Calculated properties

[PET-OMat-S (machine-learned potential)] tetragonal Ta-Al-W-Mo compound TaAlW₂Mo₂ (I4/mmm, tetragonal) (remark: without LO-TO splitting): highest zone-center phonon = 309 cm⁻¹
[SevenNet-l3i5 (machine-learned potential)] rhombohedral ZnIrH₆ (zinc iridium hydride) (R3̄, rhombohedral) (remark: doubtful: it relaxed to a cell whose proportions differ from the given one's by over 8%; without LO-TO splitting): highest zone-center phonon = 1887 cm⁻¹
[MACE-MPA-0 (machine-learned potential)] monoclinic Au-Ag-In compound Au₇Ag₂In₂ (C2/m, monoclinic) (remark: without LO-TO splitting): highest zone-center phonon = 160 cm⁻¹
[PET-OMat-S (machine-learned potential)] tetragonal Au-Ni-Bi compound Au₅NiBi (P4/mmm, tetragonal) (remark: without LO-TO splitting): highest zone-center phonon = 146 cm⁻¹
[PET-OMat-S (machine-learned potential)] Mn5FeAu2N2 (I4/mmm) (remark: without LO-TO splitting): highest zone-center phonon = 588 cm⁻¹
[PET-OMat-S (machine-learned potential)] orthorhombic Y₅P₄S (Immm, orthorhombic) (remark: without LO-TO splitting): highest zone-center phonon = 298 cm⁻¹
[PET-OMat-S (machine-learned potential)] tetragonal Y-Hf-Rh compound Y₄HfRh₅ (P4/mmm, tetragonal) (remark: without LO-TO splitting): highest zone-center phonon = 211 cm⁻¹
[PET-MAD-S 1.6 (machine-learned potential)] rhombohedral Ca-Al compound CaAl₂ (R3̄m, rhombohedral) (remark: doubtful: it relaxed to a cell whose proportions differ from the given one's by over 8%; without LO-TO splitting): highest zone-center phonon = 303 cm⁻¹
[DFT-LDA] monoclinic BaSBr (C2/m, monoclinic) (remark: without LO-TO splitting): highest zone-center phonon = 446 cm⁻¹
[GGA-PBEsol] rhombohedral BaB₂GeO₆ (R3̄, rhombohedral) (remark: without LO-TO splitting): highest zone-center phonon = 1220 cm⁻¹
[GGA-PBEsol] rhombohedral Hf₂Zr₂NbN₅ (hafnium zirconium niobium nitride) (R3̄m, rhombohedral) (remark: without LO-TO splitting): highest zone-center phonon = 544 cm⁻¹
[PET-OMAD-S+D3(BJ) (machine-learned potential)] trigonal Ga₂SeS (P3̄m1, trigonal) (remark: without LO-TO splitting): highest zone-center phonon = 342 cm⁻¹; vs measured: GaSe0.5S0.5 (alloy, layered hexagonal, P63/mmc): highest zone-centre phonon = 340 cm⁻¹ (Raman spectroscopy)
[PET-MAD-S 1.6 (machine-learned potential)] triclinic Ta-Ga compound Ta₂Ga₃ (P1̄, triclinic) (remark: without LO-TO splitting): highest zone-center phonon = 244 cm⁻¹
[PET-OMAD-S (machine-learned potential)] rhombohedral TlRhS₂ (thallium rhodium sulfide) (R3m, rhombohedral) (remark: without LO-TO splitting): highest zone-center phonon = 309 cm⁻¹
[vdW-DF-cx] Mg2Pb (Fm-3m) (remark: without LO-TO splitting): highest zone-center phonon = 248 cm⁻¹
[GGA-PBEsol] trigonal In₂Al₄As₅Bi (P3m1, trigonal) (remark: without LO-TO splitting): highest zone-center phonon = 359 cm⁻¹
[MACE-MPA-0 (machine-learned potential)] cubic GeTiO₃ (remark: without LO-TO splitting): highest zone-center phonon = 521 cm⁻¹
[GGA-PBEsol] tetragonal Co-Al-Sn compound Co₅Al₄Sn (P4/mmm, tetragonal) (remark: without LO-TO splitting): highest zone-center phonon = 415 cm⁻¹
[r2SCAN meta-GGA] monoclinic Rh-Cu compound RhCu₅ (P2/m, monoclinic) (remark: without LO-TO splitting): highest zone-center phonon = 274 cm⁻¹
[SevenNet-l3i5 (machine-learned potential)] rhombohedral KBiF₆ (potassium bismuth fluoride) (R3̄, rhombohedral) (remark: without LO-TO splitting): highest zone-center phonon = 512 cm⁻¹
[GGA-PBEsol] Pb3C (Cmme) (remark: without LO-TO splitting): highest zone-center phonon = 539 cm⁻¹
[GGA-PBEsol] tetragonal CaC₂ (calcium carbide) (I4/mmm, tetragonal), under biaxial strain of -2.4% in the (110) plane (remark: without LO-TO splitting): highest zone-center phonon = 1887 cm⁻¹; vs measured: unstrained CaC2 (I4/mmm): highest zone-centre phonon = 1858 cm⁻¹ (Raman)
[GGA-PBEsol] monoclinic Ba₃Pd₂P₄ (barium palladium phosphide) (C2/m, monoclinic) (remark: without LO-TO splitting): highest zone-center phonon = 362 cm⁻¹
[GGA-PBEsol] orthorhombic CaCdZnSe₃ (calcium cadmium zinc selenide) (Imm2, orthorhombic) (remark: without LO-TO splitting): highest zone-center phonon = 254 cm⁻¹
[PET-OMat-S (machine-learned potential)] cubic Zr-Ag-Pt-Sn compound Zr₄Ag₃Pt₅Sn₄ (P4̄3m, cubic) (remark: without LO-TO splitting): highest zone-center phonon = 178 cm⁻¹
[PET-OMat-S (machine-learned potential)] tetragonal Ca-Mn-Al-In compound CaMnAlIn₂ (P4/mmm, tetragonal) (remark: not the ground state; without LO-TO splitting): highest zone-center phonon = 436 cm⁻¹
[MACE-MPA-0 (machine-learned potential)] orthorhombic Ta-W-Mo compound Ta₃W₂Mo₃ (Pmmm, orthorhombic) (remark: without LO-TO splitting): highest zone-center phonon = 221 cm⁻¹
[DFT-LDA] inverse Heusler Fe₂CoGe (remark: without LO-TO splitting): highest zone-center phonon = 271 cm⁻¹
[r2SCAN+D3(BJ)] C6H10N22O4 (P-1) (remark: without LO-TO splitting): highest zone-center phonon = 3589 cm⁻¹; vs measured: highest zone-centre phonon = 3417 cm⁻¹ (infrared)
[DFT-LDA] Sc2Se2Te (Immm) (remark: without LO-TO splitting): highest zone-center phonon = 258 cm⁻¹
[SevenNet-0 (machine-learned potential)] tetragonal Ca-Au-Pb compound Ca₅Au₄Pb (P4/mmm, tetragonal) (remark: without LO-TO splitting): highest zone-center phonon = 165 cm⁻¹
[PET-MAD-S 1.6 (machine-learned potential)] tetragonal W₄MoGe₃ (tungsten molybdenum germanide) (I4/mcm, tetragonal) (remark: without LO-TO splitting): highest zone-center phonon = 336 cm⁻¹